First-principles data

Compound; Space group; Case; observed; Method; Result
rhombohedral tungsten disulfide; -; (0001) biaxial strain, ε = +1.5%; unstrained WS2 (3R, R3m): smallest direct gap 2.06 eV (77 K, A exciton transition energy, exciton binding not added); LDA (VWN); calculated smallest direct gap 1.625 eV
LaMg₃; P6₃/mmc; -; -; optB88-vdW; D(E) averaged from about 0.2 eV below to about 0.2 eV above EF 0.968 states/eV per atom
WPd3; P63/mmc; -; -; BEEF-vdW; V/N 15.5 Å³/atom
SrNbNO₂; P4mm; strained +1.5% in shear between [100] and [001]; unstrained SrNbNO2 (alloy, I4/mcm): band gap 1.9 eV (optical absorption edge); HSE06; calculated smallest direct gap 3.349 eV